Simulation summary

We ran DFT (r2SCAN) on Ni2Pd4Te (space group I4/mmm) and found that its E_f is -0.09 eV per atom.
We ran DFT (r2SCAN) on pseudobrookite-type Ti3O5 and found that its E_f is -3.23 eV per atom. Experimentally, Ti3O5 (C2/m) has a formation enthalpy of -584 kcal/mol, or -3.17 eV/atom (298 K).
We ran r2SCAN+rVV10 on InSbO3 (space group C2) and found that its E_f is -1.63 eV per atom.
When B2 MnNi (space group Pm-3m) is calculated with DFT (r2SCAN), the E_f is -0.29 eV per atom.
We ran DFT (r2SCAN) on SrCuMoN3 (space group P21/c) (without spin polarization) and found that its E_f is -0.63 eV per atom.
We ran r2SCAN+U on Cu7V2O6 (space group P-3) and found that its E_f is -1.14 eV per atom.
We ran DFT (r2SCAN) on RuIrO3 (space group P21/c) and found that its E_f is -0.93 eV per atom.
When Li3BaHoO4 (space group P21/m) is calculated with DFT (r2SCAN), the E_f is -2.65 eV per atom.
When CsRuO4(O2)Cl (space group P1) is calculated with DFT (r2SCAN), the E_f is -0.87 eV per atom.
When CaCl2 (space group Pbcn) is calculated with DFT (r2SCAN), the E_f is -2.74 eV per atom. When CaCl2 (Pnnm) is measured, the formation enthalpy is -795.7 kJ/mol, or -2.749 eV/atom (298 K, experimental value from the JANAF tables).
When KNiO2 (space group C2/m) is calculated with r2SCAN+U, the E_f is -1.25 eV per atom.
When InV3O8 (space group C2) is calculated with r2SCAN+U, the E_f is -2.33 eV per atom.
When BaNb2Co2As4 (space group Pmna) is calculated with DFT (r2SCAN), the E_f is -0.64 eV per atom.
When V2NiCu (space group Pm) is calculated with DFT (r2SCAN), the E_f is -0.10 eV per atom.
When SbAs (space group Pbam) is calculated with r2SCAN+rVV10, the E_f is 0.02 eV per atom.
When DyFeO3 (space group P63cm) is calculated with DFT (r2SCAN), the E_f is -2.82 eV per atom. Measurements on DyFeO3 (Pnma) find a formation enthalpy of -1370 kJ/mol (298.15 K, solid-state electrochemical cells and DSC).